DFT results

- Mn2Zn2OF6 [Fd-3m]: r2SCAN meta-GGA net magnetic moment 0.00 μB per atom
- Zr3HfS8 [Pm]: GGA-PBEsol mean electron effective mass 0.31 electron masses
- ZnPb2F6 [I4/mmm]: DFT-LDA (remark: without LO-TO splitting) highest zone-center phonon frequency 522 cm⁻¹
- Sn3PbBa2O9 [P4/mmm], at 5 GPa: r2SCAN meta-GGA mean electron effective mass 0.25 electron masses
- Cd3O2Se [P-3m1]: r2SCAN meta-GGA density of states within about 0.2 eV of the Fermi level 0.115 states/eV per atom
- Y3Sc2InN6 [P3m1]: r2SCAN meta-GGA volume 13.2 Å³ per atom
- Lu4As3P [Pm-3m]: PET-MAD-S 1.6 (machine-learned potential) shear modulus (Hill average) 70.07 GPa, Young's modulus (Hill average) 166.7 GPa, elastic constant C11 211.3 GPa, elastic constant C12 28.47 GPa, elastic constant C44 58.60 GPa, Poisson's ratio (Hill average) 0.189
- Al2CuTa [I4/mmm]: optB86b-vdW density of states within about 0.2 eV of the Fermi level 1.089 states/eV per atom, mean Fermi velocity 2.742 10⁵ m/s
- FeBa2B2O6 [P21/c]: PBE+U formation energy -2.87 eV per atom
- Mg2STe [P3m1], +2.4% biaxial strain in the (11-20) plane: PBEsol0 calculated smallest direct gap 2.614 eV
- SnGeSi2O8 [Cmm2]: GGA-PBE calculated band gap 2.10 eV
- Ga4AsP3 [P-43m], +2.4% uniaxial strain along [110], other dimensions held: GGA-PBE mean distance to the nearest neighbour 2.411 Å, shortest distance from As to its first shell of neighbours 2.462 Å, longest distance from As to its first shell of neighbours 2.482 Å
- Ga4NAs2Sb [Pmm2]: PET-OMAD-S (machine-learned potential) elastic Debye temperature 301.1 K
- TaNb2VO8 [Cmm2]: r2SCAN meta-GGA formation energy -2.89 eV per atom
- GaInYN3 [Imm2], on the lattice of YInAlN3: GGA-PBE mean electron effective mass 0.11 electron masses
- NiTiSi2 [P4/mmm]: MACE-MPA-0 (machine-learned potential) volume 12.5 Å³ per atom
- CsNC [Amm2], on the lattice of CsNO: GGA-PBEsol (remark: without LO-TO splitting) highest zone-center phonon frequency 2096 cm⁻¹
- FeMnTe2 [P-3m1], +1% biaxial strain in the (0001) plane: GGA-PBEsol net magnetic moment 1.21 μB per atom
- LuScTa2O8 [P2], -1.5% biaxial strain in the (001) plane: GGA-PBE energy relative to the unstrained cell 4.814 meV/atom, mean in-plane stress, positive in tension -4.331 GPa
- Ga2ZnS2Se2 [Cmm2]: DFT-LDA (remark: doubtful) volume 21.1 Å³ per atom
- GaIn3Se4, two-dimensional crystal, +4% biaxial strain in its plane: HSE06@PBE ionization potential 6.18 eV
- Mo2Ti2CN3 [P3m1]: rev-vdW-DF2 (remark: doubtful) net magnetic moment 0.11 μB per atom
- hafnium nickel tin half-Heusler, -1.5% uniaxial strain along [111]: GW (G0W0 from PBEsol) calculated band gap 0.78 eV [measured: HfNiSn (F-43m): band gap 0.49 eV (roughly, above 200 K, from the activation of conduction, on a single crystal)]
- cubic double perovskite Sr2MgTeO6: MACE-MPA-0 (machine-learned potential) formation energy -2.47 eV per atom